compound & space group & case & experiment & method & remark & volume [Å³ per atom] \\
\hline
orthorhombic Mg$_3$PAs & Pmm2 & under biaxial strain of +1.5% in the (010) plane & - & DFT-PBEsol & - & 23 \\
orthorhombic MoZr$_2$NbB$_8$ & Pmmm & - & - & PET-OMat-S (machine-learned potential) & - & 10 \\
orthorhombic ordered Mg$_{0.5}$Zn$_{0.5}$O & Amm2 & - & - & DFT-PBEsol & - & 10 \\
Re₄S₃Se₅ & P3m1 & - & - & PBE+D3(BJ) & - & 18 \\
monoclinic Cu$_5$In$_3$O$_4$ & Pm & 3 GPa & - & MACE-MPA-0 (machine-learned potential) & - & 15 \\
orthorhombic Cu$_3$Co & Pmmm & under biaxial strain of +3% in the (001) plane & - & SevenNet-l3i5 (machine-learned potential) & - & 12 \\
WC-type NbN & P$\bar{6}$m2 & - & volume 10.44 Å³/atom (diffraction) & r²SCAN+rVV10 & - & 11 \\
Si8CGe7 & Amm2 & -1% uniaxial strain along [100] & - & DFT-r2SCAN & - & 20 \\
cubic In & Im$\bar{3}$m & uniaxial [111] strain of +1% & unstrained In (I4/mmm): volume 26.02 Å³/atom (diffraction) & DFT-PBEsol & - & 26 \\
hexagonal Re & P6$_3$/mmc & uniaxial [0001] strain of +1% & - & EAM (force field) & - & 15 \\
α-quartz SiO$_2$ & - & - & volume 12.56 Å³/atom (diffraction) & BKS (force field) & - & 13 \\
trigonal WSeTe & P$\bar{3}$m1 & under biaxial strain of +1% in the (0001) plane & - & SevenNet-0+D3(BJ) (machine-learned potential) & - & 23 \\
sinoite (Si$_2$N$_2$O) & - & uniaxial [010] strain of -2.4% & unstrained Si2N2O (Cmc21): volume 11.82 Å³/atom (diffraction) & DFT-PBE & - & 12 \\
trigonal In$_4$PAs$_2$Sb & P3m1 & - & - & GFN1-xTB (tight binding) & - & 29 \\
orthorhombic Zr$_2$Hf$_2$CN$_3$ & Imm2 & under biaxial strain of -2% in the (010) plane & - & DFT-PBEsol & - & 11 \\
hexagonal Mn$_2$CdBaO$_6$ & P$\bar{6}$m2 & - & - & PET-OMat-S (machine-learned potential) & - & 13 \\
hexagonal GaBS$_2$ & P$\bar{6}$m2 & under biaxial strain of -2.4% in the (0001) plane & - & DFT (LDA) & - & 16 \\
orthorhombic VWHf$_2$O$_8$ & Cmmm & under biaxial strain of +2% in the (100) plane & - & DFT-PBEsol & - & 12 \\
orthorhombic PbSiGe$_2$ & Pmm2 & uniaxial [100] strain of -0.8% & - & DFT-PBEsol & - & 26 \\
CdZnTe2 & R3m & - & - & PET-OMAD-S (machine-learned potential) & - & 31 \\
MgGeN2 & P3m1 & -0.5% biaxial strain in the (0001) plane & - & PBE+D3(BJ) & - & 12 \\
tetragonal NbTiO$_4$ & I$\bar{4}$m2 & 5 GPa & - & MACE-MPA-0 (machine-learned potential) & - & 12 \\
rock-salt NaCl & - & - & volume 22.43 Å³/atom (diffraction) & DFT-PBEsol & - & 22 \\
body-centered cubic Mo & - & - & volume 15.59 Å³/atom (diffraction) & DFT-PBE & - & 16 \\
tetragonal MgSrO$_2$ & P4/mmm & - & - & r²SCAN+rVV10 & - & 14 \\
Cs6OCl4 & R-3c & - & volume 38.18 Å³/atom (diffraction) & MACE-MPA-0 (machine-learned potential) & - & 41 \\
monoclinic TiZrHf$_2$N$_4$ & Cm & under biaxial strain of -3% in the (001) plane & - & DFT (LDA) & - & 10 \\
trigonal VTiHfN$_3$ & P3m1 & under biaxial strain of +1.6% in the (11$\bar{2}$0) plane & - & DFT-r2SCAN & doubtful & 10 \\
orthorhombic MoHf$_3$N$_4$ & Pmn2$_1$ & uniaxial [001] strain of +0.8% & - & PET-MAD-S 1.6 (machine-learned potential) & - & 11 \\
rhombohedral Al$_2$Sc$_2$YN$_5$ & R3m & - & - & CHGNet 0.3.0 (machine-learned potential) & - & 11 \\
trigonal AlScYN$_3$ & P3m1 & - & - & DFT-PBEsol & - & 11 \\
monoclinic MoTaSe$_4$ & Pm & - & - & rev-vdW-DF2 & - & 21 \\